HSE06@PBE gives Cd2SeTe (space group R3m) a calculated band-gap energy of 0.85 eV.
optB88-vdW gives GeSSe (space group P3m1) (remark: without LO-TO splitting) a highest Γ-point phonon frequency of 332 cm^-1.
GGA-PBE predicts that nickel germanide (space group Pnma) (keeping the RhGe lattice) has a mean density of states in a window of roughly ±0.4 eV centred on EF of 0.442 states/eV per atom.
r²SCAN gives SrMnCO2 (space group Pmmm) (ε_[100] = +1%, uniaxial) a magnetic moment per atom of 0.00 Bohr magnetons per atom.
r²SCAN+rVV10 gives AsScSeTe2 (space group R3m) a volume of 26.5 Å³/atom.
GGA-PBE gives hexagonal diamond tin (space group P63/mmc) a C33 of 78.40 GPa and a C44 of 17.39 GPa.
GGA-PBE predicts that Fe4Co3Ni (space group Im-3m) has a magnetic moment per atom of 2.10 Bohr magnetons per atom.
GGA-PBE predicts that CdSc2Te4 (space group I-4) has a volume of 38.0 Å³/atom.
r²SCAN gives PdPtNi6 (space group Pmm2) (spins alternating (100) planes) a mean density of states in a window of roughly ±0.2 eV centred on EF of 1.703 states/eV per atom, a spin polarization near EF of 0.98 % and a largest on-site spin moment of 0.758 μ_B.
When CdCr2O4 (Fd-3m) is measured, the volume is 11.34 Å³/atom (diffraction). MACE-MPA-0 (machine-learned potential) gives spinel CdCr2O4 (space group Fd-3m) a volume of 11.9 Å³/atom.
GGA-PBE predicts that NaLi2F3 (space group Immm) (under an applied pressure of 4.5 GPa) has a calculated minimum direct band gap of 7.662 eV.
PBE+D3(BJ) predicts that AlB5N6 (space group P-62m) (+3% (0001) biaxial strain) has a unit-cell parameter a of 4.664 angstrom, a unit-cell edge length c of 6.360 angstrom, a theoretical density of 2.288 g/cm^3, an average nearest-neighbor distance ⟨dNN⟩ of 1.530 angstrom, a minimum first-shell coordination distance d_min of B of 1.453 angstrom and a longest B bond length in the first coordination shell of 1.567 angstrom.